Calculated properties

Calculations on hexagonal Ce₃Ga₃Ge₂O₁₀S₃ (P6̄2c, #190) with GGA-PBEsol yield a theoretical band-gap energy of 0.00 eV.
With PBE0, we obtain for cubic BAs (F4̄3m, #216) a theoretical E_g (direct) of 4.78 eV. In the lab, it shows a smallest direct gap of 4.12 eV (zinc blende, 300 K, spectroscopic ellipsometry).
With MS2, we obtain for B1 SrS a lattice constant a of 6.024 Å. Experiment gives SrS (Fm-3m) a = 6.02 Å (298 K).
With HSEsol, we obtain for hexagonal intermetallic CeNi₂Al₃ (P6/mmm, #191) a m_spin(Ce) of 0.96 μ_B.
With r2SCAN+D4, we obtain for monoclinic CuF₂ an enthalpy of formation of -1.83 eV per atom. As measured, it has a formation enthalpy of -539 kJ/mol (298 K).
With r2SCAN0, we obtain for triclinic cesium copper sulfide CsCuS₆ (P1̄, #2) an enthalpy of formation of -0.44 eV per atom.
With vdW-DF3-opt2, we obtain for monoclinic KB₃O₅ (P2₁/c, #14) a theoretical band-gap energy of 5.11 eV.
With GGA-PBE, we obtain for zincochromite (ZnCr₂O₄) (remark: of the electrons alone, at long wavelengths) a refractive index (RI) of 2.46 and a birefringence of 0.000.